First-principles data

## BaSi₂B₂O₈ (#147)
r²SCAN results
volume: 12.2 Å³/atom
lab value: BaSi2B2O8 (Pnma): volume = 11.57 Å³/atom (diffraction)

## VO₂F (#5)
r2SCAN+rVV10 results
volume: 12.0 Å³/atom

## VCa₃N₃ (#176)
r2SCAN+rVV10 results
volume: 16.4 Å³/atom
lab value: VCa3N3 (Cmcm): volume = 16.02 Å³/atom (diffraction)

## KKrTeF7 (Cmcm)
r²SCAN results
volume: 20.4 Å³/atom

## Cr₂LaSi₂ (#139)
GGA-PBE results
volume: 18.0 Å³/atom

## OsCoW₄ (#97)
r²SCAN results
volume: 15.1 Å³/atom

## Ba₂MnO₅B (#46)
r2SCAN+U+rVV10 results
volume: 13.4 Å³/atom

## Co₄MnP (#63)
r²SCAN results
volume: 11.2 Å³/atom

## LaAsSe (#62)
r2SCAN+rVV10 results
volume: 25.5 Å³/atom

## CrMnSBr₂ (#8)
r2SCAN+rVV10 results
volume: 22.4 Å³/atom

## GaRh₅Sc₂B₂ (#127)
GGA-PBE results
volume: 13.4 Å³/atom
lab value: volume = 13.06 Å³/atom (diffraction)

## AlHgTi₆N₂ (#225)
r²SCAN results
volume: 14.1 Å³/atom

## CsAlGe3O8 (P-1)
r2SCAN+rVV10 results
volume: 12.2 Å³/atom

## LuCsO₂ (#194)
HSE results
volume: 17.7 Å³/atom

## AcBC₂N₂ (#15)
GGA-PBEsol results
volume: 14.4 Å³/atom

## NaCl-type YbTe
GGA-PBE results
volume: 31.3 Å³/atom
lab value: volume = 32.25 Å³/atom (diffraction)

## Ca4EuO5 (I4/mmm)
r²SCAN results
volume: 14.3 Å³/atom

## CrMnKSe₂ (#119)
r²SCAN results
volume: 23.8 Å³/atom

## VBi₂O₅ (#36)
r2SCAN+U+rVV10 results
volume: 13.8 Å³/atom

## CaO₂ (#15)
r²SCAN results
volume: 12.3 Å³/atom

## stannite-type SnHgCu₂Te₄
r2SCAN+rVV10 results
volume: 29.7 Å³/atom

## ordered TlAgTe₀.₅S₀.₅ (#26)
r2SCAN+rVV10 results
volume: 25.2 Å³/atom

## Ni₁₆Mn₆Si₇ G-phase
r2SCAN+rVV10 results
volume: 11.5 Å³/atom
lab value: volume = 11.96 Å³/atom (diffraction)

## PbIr₄La (#216)
r²SCAN results
volume: 18.7 Å³/atom